Computed values

tantalum diboride (space group P6/mmm, no. 191), on the lattice of VB2 by optB88-vdW (remark: without LO-TO splitting) => ω_max(Γ) 905 cm^-1
RhSn (space group P6₃/mmc, no. 194) by AM05 (remark: without LO-TO splitting) => ω_max(Γ) 210 cm^-1
HfSeTe, 2D sheet by GGA-PBE (remark: without LO-TO splitting) => ω_max(Γ) 203 cm^-1
MgHgZn4S6 (space group R3m) by PET-OMat-S (machine-learned potential) (remark: without LO-TO splitting) => ω_max(Γ) 377 cm^-1
TiSn₃S₈ (space group R3̄m, no. 166), on the lattice of HfSn3S8 by MACE-MPA-0 (machine-learned potential) (remark: without LO-TO splitting) => ω_max(Γ) 308 cm^-1
Sc3Al2GaN6 (space group C2/m) by GGA-PBEsol (remark: without LO-TO splitting) => ω_max(Γ) 669 cm^-1
ordered In₀.₅Ga₀.₅Se (space group R3m, no. 160), at 6 GPa by r2SCAN+D3(BJ) (remark: without LO-TO splitting) => ω_max(Γ) 294 cm^-1
ordered Zn₀.₅Cd₀.₅Ga₀.₅Al₁.₅O₄ (space group R3m, no. 160), -1.5% biaxial strain in the (0001) plane by GGA-PBEsol (remark: without LO-TO splitting) => ω_max(Γ) 807 cm^-1
disilicon dinitride oxide (space group Cmc2₁, no. 36), -2% uniaxial strain along [100] by PET-OMat-S (machine-learned potential) (remark: without LO-TO splitting) => ω_max(Γ) 1068 cm^-1
ScInN2 (space group R-3m) by PET-OMAD-S (machine-learned potential) (remark: without LO-TO splitting) => ω_max(Γ) 569 cm^-1
ordered Ge₁.₅Si₁.₅N₄ (space group R3, no. 146) by MACE-MPA-0 (machine-learned potential) (remark: without LO-TO splitting) => ω_max(Γ) 877 cm^-1
rock-salt VN (space group Fm-3m), on the lattice of VC by RPBE (remark: without LO-TO splitting) => ω_max(Γ) 305 cm^-1
ordered Cs₀.₅Rb₀.₅F (space group P4/mmm, no. 123) by PBE+D3 (remark: without LO-TO splitting) => ω_max(Γ) 168 cm^-1
OsFe₃B₈ (space group Amm2, no. 38) by SevenNet-l3i5 (machine-learned potential) (remark: without LO-TO splitting) => ω_max(Γ) 825 cm^-1
Al2NP (space group P-4m2) by LDA (remark: without LO-TO splitting) => ω_max(Γ) 621 cm^-1
zirconium disulfide (space group P4₂/nmc, no. 137) by GGA-PBEsol (remark: without LO-TO splitting) => ω_max(Γ) 369 cm^-1 [measured: ZrS2 (1T trigonal, P-3m1): highest zone-centre phonon 334 cm⁻¹ (300 K, micro-Raman spectroscopy)]
Ge5C3 (space group P-43m) by GGA-PBEsol (remark: without LO-TO splitting) => ω_max(Γ) 603 cm^-1
GaAl₂Sb₃ (space group I4̄m2, no. 119) by GGA-PBEsol (remark: without LO-TO splitting) => ω_max(Γ) 334 cm^-1
scandium aluminate (space group R3c, no. 161) by GGA-PBE (remark: without LO-TO splitting) => ω_max(Γ) 683 cm^-1
Ta₄WN₅ (space group P6̄m2, no. 187) by PET-OMat-S (machine-learned potential) (remark: without LO-TO splitting) => ω_max(Γ) 607 cm^-1
ordered CsGe₀.₅Sn₀.₅BrCl₂ (space group I4/mmm, no. 139) by PET-MAD-S 1.6 (machine-learned potential) (remark: without LO-TO splitting) => ω_max(Γ) 243 cm^-1
SnSiC2 (space group R3m), +1.6% biaxial strain in the (0001) plane by PET-OMAD-S (machine-learned potential) (remark: without LO-TO splitting) => ω_max(Γ) 778 cm^-1
hcp silver (space group P6₃/mmc, no. 194) by EAM (force field) (remark: without LO-TO splitting) => ω_max(Γ) 169 cm^-1
Ba₂ZrSnO₆ (space group Fm3̄m, no. 225) by SevenNet-l3i5 (machine-learned potential) (remark: without LO-TO splitting) => ω_max(Γ) 759 cm^-1